aluminium, at 4.5 GPa
functional: PBE+D3
density of states N(E) averaged over approximately EF ± 0.2 eV: 0.354 states/eV per atom
⟨vF⟩: 14.98 10⁵ m/s

orthorhombic MgSrH₄ (space group Cmc2₁)
functional: DFT-PBE
lowest ω_opt(Γ) (< 0 if imaginary): 81.31 1/cm
⟨ε∞⟩: 4.122
zero-frequency electronic refractive index (directional average): 2.030

MoSSe (space group P63mc)
functional: PBE+D3(BJ)
average volume per atom: 18.4 Å³/atom

rhombohedral GeGa₂Te₄ (space group R3̄m), +1.5% uniaxial strain along [0001]
functional: rev-vdW-DF2
density of states N(E) averaged over approximately EF ± 0.2 eV: 0.398 states/eV per atom
E_strain: 0.171 meV/atom
σ (uniaxial, tension positive): 0.360 GPa

orthorhombic TiHfMgO₅ (space group Amm2), -1% biaxial strain in the (100) plane
functional: SevenNet-0 (machine-learned potential)
average volume per atom: 12.5 Å³/atom

monoclinic Ni₈CoFe₃ (space group P2/m), +2.25% uniaxial strain along [001]
functional: DFT (r2SCAN)
density of states N(E) averaged over approximately EF ± 0.4 eV: 0.567 states/eV per atom
spin polarisation in the vicinity of the Fermi level: -48.65 %
maximum spin magnetic moment on a single atom: 3.204 Bohr magnetons

tetragonal Sn₂YKO₆ (space group P4/mmm)
functional: DFT (r2SCAN)
hole eff. mass (directional harmonic avg.): 1.617 m_e

gallium monotelluride, atomically thin sheet
functional: rSCAN
computed electronic band gap: 1.76 eV

WMoS2Te2 (space group P-6m2)
functional: DFT (LDA)
remark: without LO-TO splitting
top zone-centre optical mode: 439 1/cm

monoclinic Bi₄CrMo (space group C2), +3% uniaxial strain along [001], other dimensions held
functional: DFT-PBEsol
magnetic moment per atom: 0.00 μB per atom

trigonal lutetium scandium oxide (space group P3m1)
functional: WC
average volume per atom: 11.7 Å³/atom

orthorhombic Au₄Zr (space group Pnma), +1.12% shear strain between [100] and [010]
functional: DFT-PBE
density of states N(E) averaged over approximately EF ± 0.4 eV: 0.335 states/eV per atom
E_strain: 0.195 meV/atom
shear stress τ: 0.314 GPa

orthorhombic Ti₂ZrBa₃O₉ (space group Amm2), +1% biaxial strain in the (001) plane
functional: DFT-PBEsol
average volume per atom: 13.4 Å³/atom

Al3P2Sb (space group P3m1)
functional: PET-OMat-S (machine-learned potential)
average volume per atom: 23.7 Å³/atom

hexagonal germanium(II) sulfide (space group P6₃mc)
functional: WC
computed electronic band gap: 0.92 eV
measured: GeS (Pnma): band gap = 1.59 eV (single crystal, room-temperature absorption)

NaV4Mn3O12 (space group P-1)
functional: DFT (r2SCAN)
magnetic moment per atom: 0.90 μB per atom

rhombohedral ZrSiC₂ (space group R3m)
functional: PET-OMat-S (machine-learned potential)
arithmetic mean of the Voigt and Reuss shear moduli: 54.39 GPa
isotropic Young's modulus in the Voigt–Reuss–Hill (VRH) scheme: 145.9 GPa
stiffness matrix element C11: 262.4 GPa
stiffness matrix element C12: 82.75 GPa
stiffness matrix element C13: 89.80 GPa
stiffness matrix element C33: 334.8 GPa

trigonal B₃NP₂ (space group P3m1)
functional: DFT-PBEsol
computed electronic band gap: 0.40 eV

rhombohedral LuRbSe₂ (space group R3̄m), +4.5% shear strain between [11-20] and [1-100]
functional: DFT-PBE
remark: without LO-TO splitting
top zone-centre optical mode: 169 1/cm

orthorhombic AlB₃N₄ (space group Pmm2), at 0.5 GPa
functional: GFN1-xTB (tight binding)
remark: doubtful: it relaxed to a cell whose proportions differ from the given one's by over 8%
average electron effective mass: 1.35 m_e

cubic platinum monosilicide (space group P2₁3)
functional: DFT-PBEsol
density of states N(E) averaged over approximately EF ± 0.2 eV: 0.235 states/eV per atom

ZrIr4Ga (space group F-43m)
functional: DFT-PBEsol
computed electronic band gap: 0.00 eV

tetragonal ZnAuMn₂ (space group P4/mmm)
functional: CHGNet 0.3.0 (machine-learned potential)
average volume per atom: 15.7 Å³/atom

Li6CSe (space group R-3m)
functional: SevenNet-l3i5 (machine-learned potential)
bulk modulus B: 55 GPa

orthorhombic Ge₂SeS (space group Pmc2₁)
functional: GW (G₀W₀@PBE)
computed electronic band gap: 1.21 eV
measured: Ge2SeS (alloy, Pnma): band gap = 1.28 eV (optical absorption)

rhombohedral Al₂AsSb (space group R3m), +2% uniaxial strain along [11-20]
functional: optB88-vdW
average volume per atom: 27.2 Å³/atom

tetragonal ZrPbSr₂O₆ (space group P4/mmm)
functional: revPBE
computed electronic band gap: 0.80 eV

monoclinic Cd₄TiCaSb₄ (space group P2/m), +2.4% uniaxial strain along [010]
functional: PW91
density of states N(E) averaged over approximately EF ± 0.2 eV: 0.438 states/eV per atom
spin polarisation in the vicinity of the Fermi level: 68.71 %
maximum spin magnetic moment on a single atom: 1.344 Bohr magnetons

monoclinic nickel diarsenide (space group C2/c), +3% uniaxial strain along [001], other dimensions held
functional: DFT-PBEsol
remark: without LO-TO splitting
top zone-centre optical mode: 298 1/cm

monoclinic AlGa₃N₄ (space group Cm), Cm order with 42% unlike pairs
functional: GFN1-xTB (tight binding)
average volume per atom: 12.8 Å³/atom

monoclinic VTiHf₂S₈ (space group Pm)
functional: DFT-PBE
mean radius of the first coordination shell around the sulfur site: 2.438 Å

trigonal SiGe (space group P3m1)
functional: DFT (r2SCAN)
arithmetic mean of the Voigt and Reuss shear moduli: 63.22 GPa
isotropic Young's modulus in the Voigt–Reuss–Hill (VRH) scheme: 152.0 GPa
stiffness matrix element C11: 180.6 GPa
stiffness matrix element C12: 45.84 GPa
stiffness matrix element C13: 26.92 GPa